Calculated properties

## C2H2N2S2 [Pbca], at 3 GPa
rVV10 results
V/N: 12.2 Å³ per atom
measured: C2H2N2S2 (Pbca) at ambient pressure: volume = 14.53 Å³/atom (296 K, diffraction)

## BaSrZrTiO6 [F-43m], +1.5% uniaxial strain along [001]
rev-vdW-DF2 results
V/N: 13.7 Å³ per atom

## Li2SnF6 [P321], +2% biaxial strain in the (10-10) plane
r2SCAN results
V/N: 11.6 Å³ per atom

## Ti2N2O [C2/m]
PBEsol results
V/N: 9.7 Å³ per atom